First-principles data

* Cr3Si-type AlMo3: mBEEF atomic volume 14.9 Å³ per atom
* TiSiC2 [R3m], +2% biaxial strain in the (0001) plane: HISS atomic volume 11.8 Å³ per atom
* cubic Mg-Zr-Ir-Ga compound MgZrIrGa [F-43m, cubic]: SG4 atomic volume 16.2 Å³ per atom
* orthorhombic BrCl5Fr2Mn2 [Amm2, orthorhombic]: DFT (r2SCAN) (remark: not the ground state) atomic volume 30.8 Å³ per atom
* VSiGe [P3212]: MACE-MPA-0 (machine-learned potential) atomic volume 13.6 Å³ per atom
* WGe2 [I4/mmm], -0.75% uniaxial strain along [100]: PET-OMAD-S (machine-learned potential) atomic volume 14.9 Å³ per atom
* BeMg3Te4 [P-43m]: DFT (r2SCAN) atomic volume 30.8 Å³ per atom
* beta-InSe [P63/mmc], +0.5% uniaxial strain along [11-20]: DFT (LDA) atomic volume 28.5 Å³ per atom
* cubic Mn-Ni compound MnNi7 [Fm-3m, cubic], (001) biaxial strain, ε = -2.25%: DFT-PBEsol atomic volume 10.4 Å³ per atom
* rhombohedral Sr-Mg-Cu-Ga compound SrMgCuGa [R3m, rhombohedral]: MACE-MPA-0 (machine-learned potential) atomic volume 25.2 Å³ per atom
* trigonal Pb3SeTe2 [P-3m1, trigonal]: WC atomic volume 32.3 Å³ per atom
* Sb2Te3 [P21/m]: MACE-MPA-0 (machine-learned potential) atomic volume 35.7 Å³ per atom; vs experimental value: Sb2Te3 (R-3m): volume 31.97 Å³/atom (302 K, diffraction)
* hexagonal nickel indium germanide (Ni3In2Ge) [P6/mmm, hexagonal]: r2SCAN+rVV10 atomic volume 15.9 Å³ per atom
* orthorhombic Cd3Mg2S4Se [Imm2, orthorhombic], (001) biaxial strain, ε = +1.5%: DFT (r2SCAN) atomic volume 25.1 Å³ per atom
* rhombohedral Sr-Ca-Zn-Ga compound SrCa2Zn2Ga2 [R-3m, rhombohedral]: DFT-PBEsol atomic volume 24.8 Å³ per atom
* CuAu-type IrNb: N12 atomic volume 15.6 Å³ per atom; vs experimental value: volume 15.67 Å³/atom (diffraction)
* tetragonal Mn-Ga-Sn compound MnGaSn [I4mm, tetragonal], (001) biaxial strain, ε = +1.5%: DFT-PBEsol atomic volume 16.7 Å³ per atom
* PdAuMg [I4mm]: LAK atomic volume 17.4 Å³ per atom
* rhombohedral GeSiSn3 [R3m, rhombohedral]: DFT (r2SCAN) atomic volume 29.4 Å³ per atom
* rhombohedral TaP (tantalum phosphide) [R3m, rhombohedral]: DFT-PBEsol atomic volume 15.6 Å³ per atom
* orthorhombic As5Ga4In2P [Pmm2, orthorhombic]: DFT (r2SCAN) atomic volume 24.1 Å³ per atom
* orthorhombic Al2As3Ga2P [Fmm2, orthorhombic]: DFT (r2SCAN) atomic volume 22.2 Å³ per atom
* trigonal CPb4Si3 [P3m1, trigonal]: DFT (LDA) atomic volume 24.9 Å³ per atom
* tetragonal Ta-Ag-Cu compound TaAg2Cu3 [P4mm, tetragonal]: DFT-PBEsol atomic volume 14.2 Å³ per atom